* CaLaAgS2Se (Cmcm), on the lattice of PbLaAgS2Se: hybrid DFT (HSE06) calculated minimum direct energy gap 2.684 eV
* SrAl2S4 (I422): hybrid DFT (HSE06) calculated minimum direct energy gap 5.033 eV
* Sc5In2N7 (C2/m), C2/m order with 48% unlike pairs: vdW-DF-cx calculated minimum direct energy gap 1.293 eV
* MgZn3S4 (P-43m): GW (G₀W₀@HSE06) calculated minimum direct energy gap 4.113 eV [experimental value: Zn0.75Mg0.25S (alloy, P63mc): band gap 3.95 eV (film, 300 K, optical transmission)]
* Pb4CdTe5 (C2/m), at 6 GPa: r2SCANh calculated minimum direct energy gap 1.428 eV
* YBO3 (R-3c): hybrid DFT (HSE06) calculated minimum direct energy gap 7.080 eV, median energy of optical transitions 12.54 eV
* S (C2/c): DFT (LDA) calculated minimum direct energy gap 1.647 eV
* orthorhombic GeS (Pnma): hybrid DFT (HSE06) calculated minimum direct energy gap 1.724 eV [experimental value: smallest direct gap 1.6 eV (single crystal, room-temperature absorption)]
* GaS (R-3m), -2% biaxial strain in the (10-10) plane: HSE06+D3 calculated minimum direct energy gap 2.730 eV, hole effective mass (harmonic mean over directions) 0.460 mₑ, E_strain 4.792 meV atom⁻¹, avg. in-plane stress (+ = tension) -1.573 GPa [experimental value: GaS (3-layer polytype, R-3m): band gap 2.55 eV (film, room-temperature photoluminescence)]
* C7H7NO3S (P-1): evGW0@r2SCAN calculated minimum direct energy gap 5.054 eV
* wolframite InTaO4 (P2/c), +1% biaxial strain in the (001) plane: hybrid DFT (HSE06) calculated minimum direct energy gap 5.449 eV, E_strain 1.830 meV atom⁻¹, avg. in-plane stress (+ = tension) 2.954 GPa
* In3BP4 (Amm2): hybrid DFT (HSE06) calculated minimum direct energy gap 0.726 eV
* VNbO5 (P4/nmm), -0.75% uniaxial strain along [100]: MN12-SX calculated minimum direct energy gap 3.123 eV
* Mg2CuScS4 (I-42m): hybrid DFT (HSE06) calculated minimum direct energy gap 3.460 eV, hole effective mass (harmonic mean over directions) 1.626 mₑ
* Mg3MoN4 (Pmn21), -0.75% biaxial strain in the (010) plane: DSH calculated minimum direct energy gap 5.143 eV
* ScSb3S2Se2Te2 (Cm): HSE06+D3(BJ) calculated minimum direct energy gap 0.932 eV
* InGa6N7 (R3m): hybrid DFT (HSE06) calculated minimum direct energy gap 1.871 eV
* C4H3F2N (Pbca): r2SCAN+D3(BJ) calculated minimum direct energy gap 3.789 eV
* Ba4AgGaO6 (Cmcm), at 20 GPa: r2SCAN+rVV10 calculated minimum direct energy gap 2.466 eV
* Ga4Al3Sb2As5 (Imm2): hybrid DFT (HSE06) calculated minimum direct energy gap 1.159 eV
* Au4ZrS4 (I-42m): DFT (r2SCAN) (remark: doubtful: the gap is so narrow that the bands may be crossed or inverted) calculated minimum direct energy gap 0.066 eV
* open-framework Si (Si24) (Cmcm), +0.8% uniaxial strain along [001]: r2SCANh calculated minimum direct energy gap 1.233 eV [experimental value: unstrained Si (Cmcm): smallest direct gap 1.39 eV (powder, optical absorption edge)]
* In2Sn2O5 (P-3m1): r2SCAN+rVV10 calculated minimum direct energy gap 0.567 eV
* KH2PO3S (Cm): DFT (r2SCAN) calculated minimum direct energy gap 5.421 eV